Computed values

HfPdFeGa (space group F-43m) by PBEsol (remark: not the ground state) → cell volume per atom 15 A^3/atom
CuAg (space group Pmma) by EAM (force field) → cell volume per atom 15 A^3/atom
AuAg6 (space group R-3m), 5 GPa by PBEsol → cell volume per atom 16 A^3/atom
BaLuP2O8 (space group P-3m1) by PBEsol → cell volume per atom 16 A^3/atom
In4SnSe4 (space group Pa-3) by r2SCAN+D3(BJ)-ATM → cell volume per atom 29 A^3/atom
Ta3In2Se6 (space group R32) by PBEsol → cell volume per atom 23 A^3/atom
W3Ta2TiAl2 (space group Pm) by PET-OMat-S (machine-learned potential) → cell volume per atom 16 A^3/atom
WC (space group P4/nmm), (100) biaxial strain, ε = +0.75% by PET-OMAD-S (machine-learned potential) → cell volume per atom 10 A^3/atom; vs expt.: unstrained WC (P-6m2): volume = 10.32 Å³/atom (diffraction)
FeCoNi3 (space group R3m), 4 GPa by PET-OMat-S (machine-learned potential) → cell volume per atom 10 A^3/atom
IrCr2BiO8 (space group Cmmm) by r2SCAN (remark: doubtful) → cell volume per atom 11 A^3/atom
U3ReO12 (space group Im-3m), (110) biaxial strain, ε = +0.75% by r2SCAN → cell volume per atom 17 A^3/atom
WAl2OF5 (space group I4mm) by PET-OMat-S (machine-learned potential) → cell volume per atom 19 A^3/atom
Pd2CuSn (space group P4/mmm) by HSE06 → cell volume per atom 15 A^3/atom
Ca2Ag2PbSn3 (space group Cm), 0.5 GPa by r2SCAN+SOC → cell volume per atom 25 A^3/atom
Nb3In (space group Pm-3n), (001) biaxial strain, ε = +2% by HSE06 → cell volume per atom 19 A^3/atom; vs expt.: unstrained Nb3In (Pm-3n): volume = 18.64 Å³/atom (diffraction)
NdNi4Cu (space group Cmmm), (001) biaxial strain, ε = -0.75% by PBEsol → cell volume per atom 13 A^3/atom
YAlB2O6 (space group R-3) by MACE-MPA-0+D3(BJ) (machine-learned potential) → cell volume per atom 10 A^3/atom
V6TeSe (space group R-3) by MACE-MPA-0 (machine-learned potential) → cell volume per atom 14 A^3/atom
La2TiN2Te2 (space group I4/mmm) by SCAN+rVV10 → cell volume per atom 21 A^3/atom
TaPtSe3Te (space group Cm) by r2SCAN+D3(BJ) → cell volume per atom 24 A^3/atom
Li2SiS3 (space group Cmc2_1) by BEEF-vdW → cell volume per atom 20 A^3/atom
NbRh2Co (space group P4/mmm) by LDA → cell volume per atom 13 A^3/atom
C20H10N4O2 (space group P-1), 1 GPa by r2SCAN+rVV10 → cell volume per atom 9 A^3/atom; vs expt.: C20H10N4O2 (P-1) at ambient pressure: volume = 10.30 Å³/atom (296 K, diffraction)
MoPd4 (space group R-3m) by EAM (force field) → cell volume per atom 15 A^3/atom